DFT results

When cubic strontium yttrate [Fd-3m] is calculated with r2SCAN, the total (electronic + ionic) dielectric constant is 13.0. Experiment gives SrY2O4 (Pnma) a static permittivity of 15.4 (polycrystal, microwave measurement at 11 GHz).
When orthorhombic MgTa2N4 [Cmcm] is calculated with r2SCAN + spin-orbit coupling (remark: The undoped crystal's own electrons and holes change the coefficient by 10 μV/K or more up to 10¹⁸ per cm³ at 900 K, and the second set's often at heavier doping and lower temperature too. Those values hang on the gap, and on giving electrons and holes the same relaxation time. r2SCAN usually makes a gap too narrow. HSE06 gives these bands a gap of 1.29 eV), the 600 K thermoelectric power (TEP) without doping is 26 uV/K and the 900 K thermoelectric power (TEP) without doping is -59 uV/K.
We ran r2SCAN on Pb5Zr3Ti2O15 [Cm] and found that its minimum Ti–O interatomic distance is 1.85 angstrom, its minimum Zr–O interatomic distance is 2.00 angstrom and its minimum Pb–O interatomic distance is 2.37 angstrom.
We ran r2SCAN on triclinic dipotassium dimolybdate [P-1] and found that its u_rms(K) along a at 298 K is 0.153 angstrom, its r.m.s. amplitude of vibration of potassium parallel to the b axis at 298 K is 0.154 angstrom, its rms displacement of K along c at 298 K is 0.153 angstrom, its u_rms(Mo) along a at 298 K is 0.111 angstrom, its r.m.s. amplitude of vibration of molybdenum parallel to the b axis at 298 K is 0.098 angstrom and its rms displacement of Mo along c at 298 K is 0.114 angstrom.
We ran r2SCAN on rhombohedral Y3AlO6 [R-3] and found that its frequency of the strongest IR mode is 348 cm-1, its infrared intensity IIR of the strongest IR-active phonon is 1502 km/mol, its total intensity of the IR-active modes is 8427 km/mol and its max. polar LO freq. is 678 cm-1.
When tetragonal CoPdP [P4/nmm] is calculated with r2SCAN + spin-orbit coupling (remark: The undoped crystal's own electrons and holes change the coefficient by 10 μV/K or more up to 10²¹ per cm³ at 300 K, up to 10²¹ at 600 K and up to 10²¹ at 900 K, and the second set's often at heavier doping and lower temperature too. Those values, of which some even have their sign reversed, hang on the overlap, and on giving electrons and holes the same relaxation time. r2SCAN can close a real gap. HSE06 gives these bands no gap), the intrinsic conductivity per unit relaxation time (σ/τ) at room temperature is 120 ×10¹⁸ per Ω m s, the intrinsic conductivity per unit relaxation time (σ/τ) at T = 600 K is 120 ×10¹⁸ per Ω m s and the intrinsic conductivity per unit relaxation time (σ/τ) at T = 900 K is 130 ×10¹⁸ per Ω m s.
When rhombohedral Mg2ZnTeO6 [R3] (at 600 K) is calculated with r2SCAN, the lattice thermal conductivity κL of an individual 100 nm crystallite along the a axis is 2.7 W/(m·K), the intragrain lattice thermal conductivity along b for a grain size of 100 nm is 2.7 W/(m·K) and the κL along c in a single 100 nm grain is 2.4 W/(m·K).
When rhombohedral Y3InO6 [R-3] is calculated with r2SCAN, the slope of the VB edge energy vs. temperature at room temperature in a fixed cell is 0.29 meV/K, the zero-point shift ΔE_VBM without lattice expansion is 284 meV and the fixed-lattice ΔE_VBM(300 K) is 328 meV.
We ran r2SCAN on AlSiP [P3m1] and found that its Fröhlich α (electrons) is 0.154, its polaron binding energy E_pol (electron) is 9.0 meV, its conduction-band polaron mass is 0.36 m_e, its dimensionless Fröhlich hole–phonon coupling constant is 0.177, its polaron binding energy Ep (holes) is 10 meV and its polaron-renormalised hole mass is 0.52 m_e.
We ran HSE06 + spin-orbit coupling on p-type transport in orthorhombic Cd3BeO4 [Pmn2_1] and found that its thermoelectric power at 900 K and a carrier density of 1e+18 cm⁻³ is 806 uV/K, its thermoelectric power at 900 K and a carrier density of 1e+19 cm⁻³ is 608 uV/K, its thermoelectric power at 900 K and a carrier density of 1e+20 cm⁻³ is 411 uV/K and its thermoelectric power at 900 K and a carrier density of 1e+21 cm⁻³ is 227 uV/K.
When p-type transport in tetragonal AgBiMo2O8 [I-4m2] is calculated with r2SCAN + spin-orbit coupling, the thermoelectric power at room temperature and a carrier density of 1e+18 cm⁻³ is 683 uV/K, the thermoelectric power at room temperature and a carrier density of 1e+19 cm⁻³ is 485 uV/K, the thermoelectric power at room temperature and a carrier density of 1e+20 cm⁻³ is 289 uV/K and the thermoelectric power at room temperature and a carrier density of 1e+21 cm⁻³ is 108 uV/K.
When BaCoTeO6 [C2] is calculated with r2SCAN+U, the total magnetic moment per atom is 0.00 μ_B/atom.